Calculated properties

TiGeSi (No. 22), (110) surface plane, 6.4 Å film | RPBE (remark: doubtful: it includes the strain energy of another functional's geometry) | surface energy σ 1.37 J/m^2
VMoCo4 (C2/m) | WC | net magnetization 0.44 Bohr magnetons per atom
GaAlCd2Y6S14 (No. 143) | PET-MAD-S 1.6 (machine-learned potential) | Voigt–Reuss–Hill shear modulus 34.11 GPa | polycrystalline Young's modulus (Hill) 85.36 GPa | largest normal-mode wavenumber at the simulation cell's Brillouin-zone center 462.6 cm-1 | ΔH_mix relative to Y3CdAlS7 (P63) and Y3CdGaS7 (P63) -0.025 meV/atom | ν_VRH 0.251 | isotropic aggregate V_P 4.928 km s⁻¹
LiB2C4 (No. 65), N(B), 1 in 8 | MACE-MPA-0 (machine-learned potential) | substitution energy E_sub -1.21 eV
hexagonal Laves phase Cr2Hf | DFT (PBEsol) | formation energy -0.09 eV/atom
LuH3O3 (P63), Ca substituting for Lu, 1 in 4 | r2SCAN meta-GGA | net magnetic moment of the simulation cell (spin only) 0.955 μB | maximum site-projected spin moment 0.074 μB
CdGeN2 (P3m1), (11-20) surface, 6.6 Å film | WC | VBM depth below vacuum 5.14 eV
GeSiO4 (No. 14), (010) surface plane, 6.6 Å film | r2SCAN+D3(BJ)-ATM | EA 5.06 eV
NiAs-type CrTe, (10-10) surface plane, 3.5 Å film | MACE-MPA-0 (machine-learned potential) | surface energy σ 0.39 J/m^2
W2Nb2S3Se5 (No. 156), V(S)^× (site 3 of 3), 36-atom cell | PBE+D3(BJ) | avg. 1NN radial relaxation around the defect (+ outward, − inward) 0.084 Å | largest host-atom relaxation distance 0.142 Å
SnPtSe (No. 198), (001) surface plane, 9.5 Å film | DFT (PBE) | EA 4.64 eV
Cr2ICl5, two-dimensional (2D) nanosheet | DFT (PBE) | net magnetization 0.75 Bohr magnetons per atom
NiAs-type NiTe (No. 194) | r2SCAN meta-GGA | volume 18.3 A^3/atom [measured: volume = 18.45 Å³/atom (diffraction)]
TiHfO4 (No. 14) | DFT-LDA | computed smallest valence-to-conduction band gap at the same k-point 2.013 eV
Mo3NbTa (No. 160), (11-20) surface plane, 4.5 Å film | revPBE | electron work function 4.03 eV
CdInGaSe4 (I-4) | PET-OMAD-S (machine-learned potential) | bulk elastic modulus 32 GPa
InAlGa2Li4O8 (No. 5) | DFT (PBE) | harmonic mean of the directional hole effective masses 1.794 m_0 | ΔH_mix relative to Li2GaAlO4 (C2221) and Li2GaInO4 (C2221) 8.391 meV/atom
Fe2PCl (No. 99), two-dimensional (2D) nanosheet, 4 layers | rev-vdW-DF2 | average nearest-neighbor distance 2.317 Å | separation of the outermost nuclei along the surface normal 20.32 Å | average spacing between neighboring layers 5.702 Å
VN (No. 216), (110) surface plane, 7.7 Å film | DFT-LDA | electron work function 4.81 eV [measured: VN (Fm-3m): work function = 3.56 eV]
delafossite CuScO2 (R-3m), (10-10) surface, 5.5 Å film | DFT (PBEsol) | surface energy σ 1.38 J/m^2
YPtBi (F-43m), neutral Bi interstitial, 24-atom cell, from the pure elements | DFT (PBEsol) | formation energy 3.77 eV
Sn4Ni3 (No. 12), (001) surface plane, 10.0 Å film | PET-OMat-S (machine-learned potential) | surface energy σ 0.84 J/m^2
EuO (No. 225), (001) surface plane, 9.9 Å film | r2SCAN meta-GGA | net magnetization 3.50 Bohr magnetons per atom
NiCoRu (No. 156) | DFT (PBEsol) | net magnetization 0.63 Bohr magnetons per atom
Fe3CoPdNi (Amm2), (010) surface, 3.6 Å film | r2SCAN meta-GGA (remark: doubtful: it includes the strain energy of another functional's geometry) | surface energy σ 2.14 J/m^2
InScN2 (No. 123), (110) surface plane, 6.9 Å film | DFT (PBE) | electron work function 3.85 eV
Ru3Ag (P4/mmm), (110) surface, 5.7 Å film | DFT (PBEsol) | surface energy σ 2.59 J/m^2
Al2AsP (No. 156), (11-20) surface plane, 7.8 Å film | DFT-LDA | surface energy σ 0.88 J/m^2
MgMn6Al2GaAs3 (P-6m2) | PET-OMat-S (machine-learned potential) | stiffness matrix element C44 52.19 GPa | largest normal-mode wavenumber at the simulation cell's Brillouin-zone center 395.1 cm-1 | ΔH_mix relative to MgMn6Ga3As3 (P-6m2) and MgMn6Al3As3 (P-6m2) 1.018 meV/atom | ν_VRH 0.241 | isotropic aggregate V_P 5.740 km s⁻¹ | transverse acoustic velocity v_T in polycrystalline form 3.354 km s⁻¹
Ni3CoMoSi7 (No. 160), Co(i)^×, 36-atom cell | r2SCAN meta-GGA | largest host-atom relaxation distance 2.395 Å
ZnNiTa6 (No. 200), Mg(Zn), 1 in 4 | DFT (PBEsol) (remark: doubtful) | D(E) averaged from about 0.4 eV below to about 0.4 eV above E_F 1.056 states/eV per atom
rutile (TiO2), (110) surface plane, 9.6 Å film | DFT (PBEsol) | EA 5.97 eV [measured: TiO2 (rutile, P42/mnm): electron affinity = 4 eV (single crystal, derived from Au barrier height, assuming effective mass 9 m0, Au Schottky barrier)]